LDA run on NiAs-type MgSe (P63/mmc) finished: calculated energy gap = 2.37 eV; vs experiment: MgSe (zincblende, F-43m): band gap = 4.0 eV
PBEsol run on cubic Cu2LiSi (Fm-3m), at 15 GPa finished: cell parameter a = 5.499 Å, volumetric mass density = 6.475 g/cm³, mean nearest-neighbour distance = 2.381 Å, d_min(Li–first shell) = 2.381 Å, first-shell Li bond distance (max.) = 2.381 Å, dilatation ΔV/V = -9.587 %; vs experiment: Cu2LiSi (Fm-3m) at ambient pressure: a = 5.776 Å (diffraction)
WC run on ScCoSi (P4/nmm) finished: electronic density of states near the Fermi level (within about 0.2 eV) = 0.664 states/eV per atom
HISS run on tetragonal HfS2 (I4/m) finished: calculated energy gap = 2.45 eV; vs experiment: HfS2 (P-3m1): band gap = 2.0 eV (indirect)
PBEsol run on orthorhombic C3Hf2NNb2 (Pmmm) (remark: without LO-TO splitting) finished: ω_max(Γ) = 702 cm^-1
AM05+SOC run on hexagonal Ca2LaSi6 (P6/mmm) (remark: doubtful) finished: electronic density of states near the Fermi level (within about 0.2 eV) = 0.557 states/eV per atom
r²SCAN run on SrCuP (P63/mmc), on the lattice of BaCuP (remark: without LO-TO splitting) finished: ω_max(Γ) = 206 cm^-1
r²SCAN run on chalcopyrite AgAlSe2 (I-42d), at 1 GPa finished: calculated smallest direct gap = 1.836 eV; vs experiment: AgAlSe2 (chalcopyrite, I-42d) at ambient pressure: band gap = 2.55 eV
PBEsol run on rhombohedral CdHg4Mg2S7 (R3m), +1.5% biaxial strain in the (0001) plane finished: mean atomic volume = 24.8 Å^3/atom
SCAN run on VCl3 (R-3c) finished: calculated energy gap = 0.16 eV; vs experiment: VCl3 (R-3): band gap = 2.08 eV (film, 1 layer, 4.3 K, scanning tunnelling spectroscopy)
r2SCAN+SOC run on tetragonal Mo3Nb4Ta2W3 (I4/mmm) finished: mean atomic volume = 16.7 Å^3/atom
MS0 run on tetragonal Ba2BiF2SbZn2 (P4mm) finished: heat of formation = -1.82 eV per atom